First-principles data

HfIr3 (space group Pm-3m) by r2SCAN+rVV10 => compression modulus 310 GPa [observed: bulk modulus 279 GPa (powder, high-pressure X-ray diffraction)]
HgPbO3 (space group R32) by PBEsol (remark: doubtful: it includes the strain energy of another functional's geometry) => ΔHf -0.67 eV per atom